DFT results

At the GLLB-SC level, ScAsSe$_2$Te [R3m, no. 160] shows a calculated bandgap of 0.52 eV.
At the PBE level, strontium calcium niobium oxide (SrCaNb$_2$O$_6$) [P4mm, no. 99] shows a calculated bandgap of 0.00 eV.
According to GLLB-SC, a (010) slab of aluminum gallium phosphide (Al$_3$GaP$_4$) [Cm, no. 8] (3.9 Å thick film) has a calculated bandgap of 3.92 eV.
According to HSE06, ScSnGeSbSe3S2 [P3m1] has a calculated bandgap of 1.11 eV.
According to HSE06@PBE, a (100) slab of rubidium sulfide (Rb$_2$S$_3$) [Cmc2$_1$, no. 36] (7.6 Å thick film) has a calculated bandgap of 2.69 eV.
In the lab, TiO2 (P42/mnm) shows a band gap of 3.05 eV (rutile, approximate). According to PBEsol, rutile (TiO$_2$) has a calculated bandgap of 1.83 eV.
Experiment gives bulk ZnS (phase not stated) a band gap of 3.6 eV (bulk). At the HSE06 level, a (11-20) slab of 9R-ZnS [R3m, no. 160] (3.7 Å thick film) shows a calculated bandgap of 4.29 eV.
According to HSE06+D3(BJ), MgZn3S3Se [Cm] has a calculated bandgap of 3.20 eV.
According to LDA, a (100) slab of magnesium copper phosphide (MgCuP) [Pnma, no. 62] (9.7 Å thick film) has a calculated bandgap of 0.00 eV.
In the lab, bulk ZnO (zinc blende, F-43m) shows a band gap of 3.27 eV. According to LDA, a (110) slab of B3 ZnO (6.4 Å thick film) has a calculated bandgap of 1.32 eV.
In the lab, In0.5Ga0.5N (alloy, wurtzite, P63mc) shows a band gap of 1.75 eV (film, 295 K, optical absorption). According to HSE06@PBE, a (11-20) slab of indium gallium nitride (InGaN$_2$) [P3m1, no. 156] (10.1 Å thick film) has a calculated bandgap of 1.65 eV.
Experiment gives WTe2 (6-layer polytype, Pmn21) a band gap of 0.03 eV (film, doped, 2 layers, 10 K, ARPES). According to rVV10, a sheet of 2H-WTe2 [P63/mmc] (1 layer) has a calculated bandgap of 1.13 eV.
Experiment gives Li3Sb (Fm-3m) a band gap of 1.25 eV (β). According to HSE06@PBE, lithium antimonide (Li$_3$Sb) [Fm-3m, no. 225] has a calculated bandgap of 1.21 eV.
Experimentally, bulk Ag (Fm-3m) has a band gap of 0 eV (a metal, no gap). According to vdW-DF-cx, a (0001) slab of Ag [R-3m, no. 166] (14.2 Å thick film) has a calculated bandgap of 0.00 eV.
At the PBEsol level, the (010) surface of PbSO3 [P21/m] (10.6 Å film) shows a calculated bandgap of 3.08 eV.
At the LDA level, an ultrathin sheet of AlVSe$_2$Te$_2$ [Pm, no. 6] (1L) shows a calculated bandgap of 0.00 eV.
According to r2SCAN+D3(BJ), a (010) slab of GeSiO$_4$ [Cmmm, no. 65] (6.1 Å thick film) has a calculated bandgap of 3.37 eV.
According to r2SCAN+rVV10, an ultrathin sheet of WMoSe$_2$Te$_2$ [Pmn2$_1$, no. 31] (1L) has a calculated bandgap of 0.23 eV.
In experiments on LaAlO3 (R-3c), the band gap is 5.6 eV (perovskite). According to PBE, rhombohedral LaAlO3 [R-3c] has a calculated bandgap of 4.04 eV.
According to PBEsol, a (110) slab of CsCl-type BeNi (9.1 Å thick film) has a calculated bandgap of 0.00 eV.
According to PBE, Ba$_5$SrPbSnO$_2$ [P4/mmm, no. 123] has a calculated bandgap of 0.00 eV.
Experiment gives CaSb2O6 (P-31m) a band gap of 3.6 eV (layered structure). According to revTPSS, PbSb2O6-type CaSb2O6 [P-31m] has a calculated bandgap of 3.06 eV.
At the LDA level, titanium tantalum palladium germanide (Ti$_2$TaPd$_3$Ge$_3$) [Amm2, no. 38] shows a calculated bandgap of 0.00 eV.
At the HSE06@PBE level, a (111) slab of cubic K$_2$PtBr$_6$ (17.3 Å thick film) shows a calculated bandgap of 2.23 eV.